Computed values

SrNi (P63/mmc), on the lattice of BaNi / hybrid DFT (HSE06) / largest local magnetic moment (spin contribution): 0.951 Bohr magnetons
In5Ga2P5As2 (R3m) / DFT (r2SCAN) (remark: without LO-TO splitting) / top zone-centre optical mode: 366 cm^-1
Ba2LaTaO6 (R-3), -1.2% biaxial strain in the (10-10) plane / MACE-MPA-0 (machine-learned potential) / mean atomic volume: 16.4 Å³/atom
MgZn3S2Te2 (R3m) / OFR2 / reciprocal of the direction-averaged inverse hole effective mass: 0.354 m₀
MnCo2Ge (Fm-3m), -0.8% uniaxial strain along [111] / MACE-MPA-0 (machine-learned potential) (remark: without LO-TO splitting) / top zone-centre optical mode: 238 cm^-1
cubic CsCdCl3 (Pm-3m) / DFT (r2SCAN) / lowest optical-branch frequency at the BZ center (negative for an imaginary mode): 48.68 cm^-1
CsNbOBrCl3 (P1), on the lattice of CsVOBrCl3 / DFT (r2SCAN) / mean nearest-neighbour distance: 2.370 Å / average Nb-site bond length (first coordination sphere): 1.699 Å
AgC2SeSO6F6 (P1) / HSEsol / DOS near EF (about ±0.4 eV): 0.115 states/eV per atom
wurtzite gallium arsenide, -0.5% biaxial strain in the (11-20) plane / DFT (r2SCAN) (remark: without LO-TO splitting) / top zone-centre optical mode: 267 cm^-1; vs lab value: GaAs (P63mc): highest zone-centre phonon = 267 cm⁻¹ (nanostructure, Raman scattering at room temperature)
MnFe2Ni (P4/mmm), at 2.5 GPa / DFT (r2SCAN) / DOS near EF (about ±0.2 eV): 0.614 states/eV per atom / mean magnitude of the group velocity on the Fermi surface: 4.108 10⁵ m/s / DOS spin polarization near EF: -49.08 % / largest local magnetic moment (spin contribution): 3.604 Bohr magnetons
Ba2LuPO6 (Fm-3m) / SCAN (remark: doubtful: it includes the strain energy of another functional's geometry) / formation energy from the elements: -3.10 eV/atom
Sr6SeTe3S2 (C2) / DFT-PBEsol / reciprocal of the direction-averaged inverse hole effective mass: 0.393 m₀
HfTiSe2Te2 (P3m1), +2% biaxial strain in the (0001) plane / r2SCAN+rVV10 (remark: without LO-TO splitting) / top zone-centre optical mode: 270 cm^-1
Sn3GeO8 (P-4m2), -1% biaxial strain in the (110) plane / rigid-ion Morse (force field) / mean atomic volume: 12.4 Å³/atom
InGa3Al2Sb6 (Pmm2) / r2SCAN+D4+SOC / calculated minimum direct band gap: 0.379 eV
ordered Ba0.5Sr0.5Te (R3m) / DFT (LDA) / reciprocal of the direction-averaged inverse hole effective mass: 0.348 m₀
gallium antimonate (F-43m) / MS-B86bl / average electron effective mass: 0.28 m₀
2H-silicon carbide, +0.5% uniaxial strain along [11-20] / PET-MAD-S 1.6 (machine-learned potential) / mean atomic volume: 10.4 Å³/atom; vs lab value: unstrained SiC (P63mc): volume = 10.34 Å³/atom (diffraction)
RuPb (Pm-3m) / DFT (LDA) (remark: doubtful) / DOS near EF (about ±0.2 eV): 0.295 states/eV per atom
TlHSnF6 (P1) / DFT (LDA) (remark: doubtful: it includes the strain energy of another functional's geometry) / formation energy from the elements: -2.29 eV/atom
Zr4AsP3Te2Se2 (P1) / DFT (r2SCAN) / formation energy from the elements: -1.12 eV/atom
Mg2Zn3S4Se (R3m) / DFT-PBEsol / low-frequency dielectric constant: 8.4
Cd4SSe2Te (R3m) / rSCAN (remark: doubtful: it includes the strain energy of another functional's geometry) / formation energy from the elements: -0.56 eV/atom
Li2HfCl6 (R-3) / mBEEF / reciprocal of the direction-averaged inverse hole effective mass: 1.914 m₀